Simulation summary

| compound | space group | method | bulk modulus [GPa] | observed |
|---|---|---|---|---|
| CsRbCdSiSe4 | I222 | r2SCAN+rVV10 | 25 | - |
| La8Pt3Te5 | R-3m | r2SCAN meta-GGA | 58 | - |
| LiCu2VS4 | P-42m | r2SCAN meta-GGA | 28 | - |
| TaMoO4 | I41md | r2SCAN+U | 225 | - |
| Na3BiSe3 | P213 | r2SCAN meta-GGA | 22 | - |
| AlSiCN | Pmn21 | r2SCAN+rVV10 | 220 | - |
| KW3Te3 | P63/m | r2SCAN+rVV10 | 37 | - |
| Nb3V3O8 | P2/m | r2SCAN+U | 170 | - |
| Bi2Ru2O7 | Fd-3m | r2SCAN meta-GGA | 189 | - |
| Ta2Re4B3 | Ima2 | r2SCAN+rVV10 | 352 | - |
| CrHf2Ge2TaN8 | P2221 | r2SCAN meta-GGA | 235 | - |
| HfW2O8 | Cmmm | r2SCAN+rVV10 | 173 | HfW2O8 (α, P213): bulk modulus 69 GPa (298 K) |
| YCuO2 | P-6m2 | r2SCAN+U | 120 | - |
| Fe2Co3NiGaSi | R3m | r2SCAN meta-GGA | 193 | - |
| Ag2ZnI4 | I-4 | r2SCAN+rVV10 | 21 | - |
| Li2PtAl3O6 | R-3m | DFT (PBEsol) | 168 | - |
| NiPt2Sn4 | R-3m | r2SCAN meta-GGA | 119 | - |
| BeCr2O4 | Fd-3m | r2SCAN+U | 212 | - |
| Sc3C4 | P4/mnc | r2SCAN meta-GGA | 121 | bulk modulus 144 GPa |
| zinc-blende GaSb | F-43m | r2SCAN+rVV10 | 56 | bulk modulus 57.92 GPa |
| Si26C27P | F-43m | r2SCAN meta-GGA | 229 | - |
| HfTeO4 | Pca21 | r2SCAN+D4 | 85 | - |
| Mg5Al6O14 | P-1 | r2SCAN meta-GGA | 186 | - |
| Hg2In4O2SeS4Cl2 | P1 | r2SCAN+rVV10 | 32 | - |